tetragonal Ba2Mn2SbPF2 (space group P4mm)
functional: DFT-r2SCAN
splitting between the top two valence bands at the VBM: 0.00 eV
closest approach in energy of the next band to the lowest conduction band in the vicinity of the CBM: 0.00 eV
closest approach in energy of the top valence band to the next lower band around the VBM: 0.00 eV

tetragonal CaSbBr (space group P4/nmm)
functional: r2SCAN+rVV10
magnetic moment: 0.00 μB/atom

hexagonal KZrS2 (space group P63/mmc)
functional: DFT-PBE
min. plasma freq. over all directions: 0.89 eV
maximum plasma frequency over all directions: 2.08 eV
rms Fermi velocity: 2.24 10⁵ m/s
bulk resistivity times mean free path, ρ0λ: 38.9 10⁻¹⁶ Ω m²
resistivity times electron mean free path along the axis where the product is smallest: 30.0 10⁻¹⁶ Ω m²
resistivity times electron mean free path along the axis where the product is largest: 95.9 10⁻¹⁶ Ω m²

Ba2SeS (space group R-3m)
functional: a calculation of effective masses (r2SCAN on HSE06's structure, without spin-orbit coupling)
lowest hole effective mass in any crystal direction: 0.97 m₀
maximum eigenvalue of the hole effective-mass tensor: 1.00 m₀
splitting between the top two valence bands at the VBM: 0.00 eV
minimum same-k energy spacing from the lowest conduction band to the next near the conduction band minimum in r²SCAN: 2.77 eV
closest approach in energy of the top valence band to the next lower band around the VBM: 0.00 eV
magnitude of the exchange splitting of the conduction band edge: 0.00 eV

rhombohedral LiHF2 (space group R-3m)
functional: vdW-DF-cx
calculated density: 2.19 g/cc
decomposition energy (negative if stable): -23 meV/atom
experiment: density 2.22 g/cm³

Ca5(BO3)3F (space group Cm)
functional: DFT-r2SCAN
average volume per atom: 12.6 A^3/atom
experiment: volume 12.59 Å³/atom (diffraction)

hexagonal MoH (space group P63/mmc)
functional: DFT-PBEsol
ω_log: 25.2 meV
clean-limit London penetration depth: 49 nm
coherence length ξ of the defect-free superconductor: 237 nm
superconducting gap variation over the Fermi surface: 28 %
electron–phonon coupling constant times mean square phonon energy: 931 meV²

tetragonal ScBe2B2C (space group I4/mmm), non-spin-polarized
functional: DFT-r2SCAN
ΔHf: -0.29 eV/atom

rhombohedral Ti2CN (space group R-3m)
functional: PBEsol, harmonic
minimum PBEsol ω_opt at Γ (< 0 if imaginary): 234 1/cm
highest zone-centre vibrational frequency in PBEsol neglecting LO–TO splitting: 712 1/cm
minimum phonon wavenumber over wave vectors that double the unit cell (DFT-PBEsol, negative when imaginary): 162 1/cm
largest imaginary phonon frequency from PBEsol (shown as negative, 0 if none): 0 1/cm
maximum phonon frequency (PBEsol): 712 1/cm
mean vibrational frequency calculated with the PBEsol functional: 428 1/cm

tetragonal Cu4ZrS4 (space group I-42m)
functional: r2SCAN+rVV10
computed direct band gap: 1.98 eV

rhombohedral NaScS2 (space group R-3m)
functional: r2SCAN, harmonic
sodium mean force constant ⟨F⟩ calculated with r2SCAN: 38 N/m

rhombohedral Tl2Ba2Si2O7 (space group R-3m)
functional: DFT-r2SCAN
average volume per atom: 20.9 A^3/atom

tetragonal TlAuS2 (space group I-42d)
functional: HSE06 with spin-orbit coupling
SOC-included electronic gap at the HSE06 level: 0.12 eV
signed inversion gap at the HSE06 level (positive if normal, negative if inverted): -0.98 eV
topological energy gap from the HSE06 hybrid functional: 0.12 eV

rhombohedral GeTe
functional: Boltzmann equation in r2SCAN+rVV10
average κ_lat (r2SCAN+vdW, 300 K): 4.00 W/m·K
worst-direction phonon thermal conductivity kph at room temperature (Boltzmann transport, r2SCAN): 2.77 W/m·K
proportion of κL due to wave-like phonon tunnelling at room temperature (Boltzmann equation, r2SCAN): 2 %
r2SCAN Boltzmann-equation mean phonon linewidth relative to frequency at room temperature: 1.5 %
ratio of largest to smallest principal lattice thermal conductivity at room temperature from the phonon Boltzmann equation at the r²SCAN level: 1.66
experiment: thermal conductivity 8 W/(m K) (300 K)

NaPd3Tl5 (space group P6/mmm)
functional: DFT-r2SCAN
calculated density: 10.38 g/cc
decomposition energy (negative if stable): 34 meV/atom
atomisation energy per atom: 2.81 eV/atom
electronic DOS g(EF): 0.43 per eV per atom

hexagonal ScRe2 (space group P63/mmc)
functional: DFT-r2SCAN
average volume per atom: 17.1 A^3/atom
experiment: volume 17.23 Å³/atom (diffraction)

rhombohedral KF3 (space group R-3m)
functional: r2SCAN+rVV10
remark: without LO-TO splitting
highest phonon wavenumber at q = 0 (without LO–TO splitting): 481 1/cm

tetragonal BaBe2P2 (space group I4/mmm)
functional: r2SCAN+rVV10
ΔHf: -0.88 eV/atom

orthorhombic InAlP2S8 (space group P222)
functional: optB86b-vdW
magnetic moment: 0.00 μB/atom

tetragonal Tl3SI (space group P4mm)
functional: DFT-r2SCAN
calculated density: 6.89 g/cc
decomposition energy (negative if stable): 160 meV/atom
atomisation energy per atom: 2.51 eV/atom

Bi2ICl (space group Cm)
functional: DFT-HSE06
computed band gap: 0.83 eV

tetragonal LaCu3PO (space group P4/nmm)
functional: r2SCAN+rVV10
maximum plasma frequency over all directions: 4.31 eV
ħω_p,max − ħω_p,min: 3.92 eV

tetragonal Ca4ICl3F4 (space group P4mm)
functional: DD-r2SCANH with spin-orbit coupling
difference between the lowest direct and fundamental band gaps (E_dir − Eg) in DD-r2SCANH: 0.04 eV

monoclinic NaLi2Al3F12 (space group C2/c)
functional: r2SCAN+rVV10
computed direct band gap: 8.01 eV

orthorhombic SrSnSiS4 (space group Ama2)
functional: r2SCAN+rVV10
calculated density: 3.57 g/cc
decomposition energy (negative if stable): 9 meV/atom
atomisation energy per atom: 4.44 eV/atom

orthorhombic Ca2Pd (space group Pnma)
functional: DFT-r2SCAN
average volume per atom: 27.1 A^3/atom

Bi4Ti3O12 (space group I4/mmm)
functional: DFT-r2SCAN
magnetic moment: 0.00 μB/atom

orthorhombic LiTiNSe (space group Pmmn)
functional: r2SCAN+rVV10
ΔHf: -1.57 eV/atom

monoclinic VO2F·H2O (space group Cm)
functional: DD-r2SCANH
difference between the lowest direct and fundamental band gaps (E_dir − Eg) in DD-r2SCANH: 0.76 eV

orthorhombic Ag2ZnI4 (space group Pmn21)
functional: DFT-r2SCAN
ΔHf: -0.48 eV/atom

tetragonal Mg4P2Te (space group I-4m2)
functional: DFT-r2SCAN
conduction-band effective mass: 0.37 m₀

sulvanite Cu3VS4 (space group P-43m)
functional: DD-r2SCANH with spin-orbit coupling
difference between the lowest direct and fundamental band gaps (E_dir − Eg) in DD-r2SCANH: 0.38 eV